{"compound": "Y2Au2Sn", "space_group": "Immm", "method": "MACE-MPA-0 (machine-learned potential)", "remark": "without LO-TO splitting", "highest Γ-point phonon frequency [cm⁻¹]": 149}
{"compound": "ordered CdI1.5Cl1.5", "space_group": "C2", "system": "biaxially strained by +3% in the (001) plane, cell otherwise fixed", "method": "HSE06", "theoretical electronic band gap [eV]": 3.4}
{"compound": "wolframite-type GaTaO4", "system": "-1.2% (001) biaxial strain", "method": "B3LYP", "lowest optical phonon frequency at Γ (imaginary shown as negative) [cm⁻¹]": 116.4}
{"compound": "RbGaIn2Cl6", "space_group": "R3", "method": "PBEsol", "remark": "without LO-TO splitting", "highest Γ-point phonon frequency [cm⁻¹]": 275}
{"compound": "CaMg2In2N4", "space_group": "Cm", "method": "PBEsol", "Debye temperature Θ_D from the average sound velocity [K]": 423.0}
{"compound": "Li4SrSb2", "space_group": "R-3m", "method": "r2SCAN+D3(BJ)", "theoretical electronic band gap [eV]": 1.1}
{"compound": "SrPbSe2", "space_group": "R-3m", "method": "r2SCAN", "remark": "without LO-TO splitting", "highest Γ-point phonon frequency [cm⁻¹]": 148}
{"compound": "CrCu3As2", "space_group": "P-4m2", "method": "r2SCAN+rVV10", "formation energy per atom [eV per atom]": 0.0}
{"compound": "W3Ge", "space_group": "P4/mmm", "method": "optPBE-vdW", "density of states within about 0.2 eV of the Fermi energy [states/eV per atom]": 0.838, "mean Fermi speed [10⁵ m/s]": 4.431}
{"compound": "Cu2SnTe3", "space_group": "Imm2", "system": "-1.6% (001) biaxial strain", "method": "HSE06", "remark": "doubtful", "theoretical smallest direct gap [eV]": 0.325}
{"compound": "delafossite PtCoO2", "system": "+2.4% (0001) biaxial strain", "method": "PBEsol", "theoretical electronic band gap [eV]": 0.0, "measured": "unstrained PtCoO2 (delafossite 3R, R-3m): band gap = 0 eV (metallic, no gap)"}
{"compound": "Si2GeSn", "space_group": "P3m1", "method": "HISS+SOC", "remark": "doubtful", "theoretical electronic band gap [eV]": 0.2}